Calculated properties

## ordered InP0.25As0.25Sb0.5 (space group I-42m, No. 121)
r²SCAN results
remark: doubtful: the gap is so narrow that the bands may be crossed or inverted
calculated electronic band gap: 0.08 eV

## Al4Zr2Y (space group I4/mmm, No. 139)
r²SCAN results
crystallographic density Dx: 4.370 g/cm³
mean nearest-neighbor separation: 2.814 Å
cell length a: 7.054 Å
lattice parameter c: 5.792 Å
mean Zr-site bond distance (CN = 10): 2.933 Å

## WSiO4 (space group I41md), Imm2 order
LAK results
remark: doubtful: a label or description may not fit the structure that was computed
calculated electronic band gap: 0.95 eV

## barium hexafluoroiridate(IV) (BaIrF6) (space group R-3m, No. 166)
LDA results
average DOS within approximately ±0.2 eV of the Fermi level: 0.932 states/eV per atom
spin polarization P close to the Fermi level: -93.75 %
highest spin moment of any atom: 0.649 μB

## ordered Ga0.5Al0.5Bi (space group Pmm2, No. 25), (001) in-plane biaxial strain of -1.5%
BEEF-vdW results
remark: doubtful
ΔE vs. the undeformed cell: 2.805 meV atom⁻¹

## Mg5ZnSSe5 (space group R3)
PET-MAD-S 1.6 (machine-learned potential) results
second-order elastic constant C44: 15.89 GPa
Poisson's ratio (Voigt–Reuss–Hill average): 0.341
polycrystalline longitudinal sound velocity: 4.727 km s⁻¹
polycrystalline shear wave velocity: 2.323 km s⁻¹
Debye temperature from elastic constants: 265.2 K

## CoY (space group Cmcm, No. 63)
SevenNet-0 (machine-learned potential) results
V/N: 20.2 Å3/atom

## AuAl8 (space group I4/mmm), -1.5% biaxial strain in the (100) plane
PBEsol results
calculated electronic band gap: 0.00 eV

## ordered In0.5Al0.5Cl3 (space group C2, No. 5)
PET-MAD-S 1.6+D3(BJ) (machine-learned potential) results
heat of formation: -1.65 eV/atom

## Cd2MgTe3 (space group Imm2, No. 44)
PET-MAD-S 1.6 (machine-learned potential) results
K0: 37 GPa

## Be3MgSe4 (space group P-43m, No. 215), (001) in-plane biaxial strain of +1.5%
HSE06 results
calculated Eg (direct): 3.488 eV
directionally averaged hole effective mass (harmonic mean): 0.472 mₑ
ΔE vs. the undeformed cell: 3.030 meV atom⁻¹
avg. in-plane stress (+ = tension): 1.583 GPa

## indium(III) chloride (InCl3), free-standing 2D crystal
HSEsol results
electron affinity: 3.88 eV

## SnCu3 (space group P63/mmc, No. 194), sheared by +3% between the [0001] and [11-20] axes
PBEsol results
remark: doubtful
average DOS within approximately ±0.2 eV of the Fermi level: 0.285 states/eV per atom

## C4H7BrINS2 (space group Cc), -4.5% uniaxial strain along [100], other dimensions held
r2SCAN+D3(BJ) results
remark: doubtful
electron effective mass: 6.22 mₑ

## ZnCu2GeS2Se2 (space group Fmm2, No. 42)
r2SCAN0 results
calculated electronic band gap: 2.18 eV
expt.: ZnCu2GeS2Se2 (alloy, I-4): band gap 1.69 eV (film, external quantum efficiency edge)

## ZnCd4Se5 (space group I-4)
r2SCAN-L results
calculated electronic band gap: 0.94 eV

## C10H10F6IN2P (space group C2/m, No. 12)
r2SCAN+D4 results
directionally averaged hole effective mass (harmonic mean): 1.687 mₑ

## BaEu2Cu6Al3 (space group C2/m), +3.6% biaxial strain in the (010) plane, other dimensions held
r²SCAN results
average DOS within approximately ±0.4 eV of the Fermi level: 1.277 states/eV per atom
spin polarization P close to the Fermi level: 63.67 %
highest spin moment of any atom: 6.548 μB

## GaNb15 (space group Pm-3m, No. 221)
r²SCAN results
crystallographic density Dx: 8.524 g/cm³
mean nearest-neighbor separation: 2.840 Å
cell length a: 6.581 Å
mean Ga-site bond distance (CN = 14): 3.050 Å

## 2H-germanium
r²SCAN results
modulus of rigidity (Hill average): 54.27 GPa
isotropic Young's modulus in the Voigt–Reuss–Hill (VRH) scheme: 130.1 GPa
second-order elastic constant C11: 152.3 GPa
second-order elastic constant C12: 37.23 GPa
second-order elastic constant C13: 23.12 GPa
second-order elastic constant C33: 175.8 GPa
expt.: Ge (Fd-3m): shear modulus 55.7 GPa (isotropic average), Young's modulus 131.6 GPa (isotropic aggregate from single-crystal elastic data)

## Pt2PdTi3Si3 (space group P3m1, No. 156)
r²SCAN results
V/N: 17.2 Å3/atom

## Pt3Ni4Sn (space group C2/m)
PET-OMat-S (machine-learned potential) results
remark: without LO-TO splitting
maximum zone-center phonon frequency (no LO-TO splitting): 228 cm^-1

## VAg3Te4 (space group P-43m, No. 215)
PBEsol results
lowest Γ-point phonon frequency excluding acoustic modes (imaginary reported as negative): 35.67 cm^-1
birefringence (ne − no): 0.000

## Pt2PdNi3 (space group P2/m)
MACE-MPA-0 (machine-learned potential) results
heat of formation: -0.06 eV/atom